First-principles data

Task: estimate the PBEsol result for the rhenium ruthenium boride Re$_{2}$RuB$_{2}$ (space group #127).
Answer: mean atomic volume 10.7 Å3/atom

Q: What does PBEsol give for ε-TaN (space group #189)?
A: The mean atomic volume is 11.2 Å3/atom.
Experiment gives TaN (P-62m) a volume of 11.34 Å³/atom (diffraction).

Q: What does PBE give for NbRuSi (space group F-43m)?
A: The mean atomic volume is 17.2 Å3/atom.

Q: What does PBE+D3(BJ) give for 1T-SnSe2 (space group P-3m1)?
A: The VRH shear modulus G is 19.59 GPa, the Hill-averaged Young's modulus is 49.38 GPa, the elastic modulus C$_{11}$ is 102.8 GPa, the elastic modulus C$_{12}$ is 28.36 GPa and the elastic modulus C$_{13}$ is 17.96 GPa.

Task: estimate the PET-OMat-S (machine-learned potential) result for the hafnium tin oxide HfSnO$_{4}$ (space group #65) (+0.5% [001] uniaxial strain).
Answer: strain energy 0.325 meV atom⁻¹ and tension-positive uniaxial stress 1.630 GPa

Task: estimate the PBEsol result for CSi$_{5}$N$_{8}$ (space group #82).
Answer: theoretical E$_{gap}$ 2.14 eV

Task: estimate the HSE06@PBE result for BiSbSeTe$_{2}$ (space group #8) (remark: doubtful: the gap is so narrow that the bands may be crossed or inverted).
Answer: theoretical E$_{gap}$ 0.03 eV

Q: What does PBE give for WP (space group P63mc)?
A: The density of states within about 0.2 eV of the Fermi energy is 0.660 states/eV per atom and the mean Fermi velocity ⟨v$_{F}$⟩ is 4.384 10⁵ m/s.

Task: estimate the PET-OMat-S (machine-learned potential) result for GaAlN2 (space group P3m1) (-0.5% biaxial strain in the (0001) plane).
Answer: strain energy 0.756 meV atom⁻¹ and average in-plane normal stress (+ tensile, − compressive) -2.186 GPa

Q: What does r2SCAN give for the indium gallium aluminum phosphide InGa$_{2}$Al$_{2}$P$_{5}$ (space group #160)?
A: The m$_{e}$* is 0.37 mₑ.

Q: What does LDA give for Al$_{4}$P$_{3}$As (space group #121) (remark: without LO-TO splitting)?
A: The ω$_{max}$(Γ) is 438 cm-1.

Q: What does r2SCAN give for the lithium gallium oxide LiGaO$_{2}$ (space group #92) (remark: doubtful: it includes the strain energy of another functional's geometry)?
A: The formation energy per atom is -2.22 eV atom⁻¹.